Formula & Symmetry & Theory & Volume [A^3/atom] & experiment \\
\hline
Sr3MgNb2O9 & P-3m1 & MACE-MPA-0 (machine-learned potential) & 13.3 & - \\
gamma-Ge3N4 & Fd-3m & MACE-MPA-0 (machine-learned potential) & 10.3 & - \\
zinc-blende GaP & F-43m & revPBE & 21.7 & volume = 20.24 Å³/atom (diffraction) \\
monoclinic RuOs & C2/m & GGA-PBE & 14.0 & - \\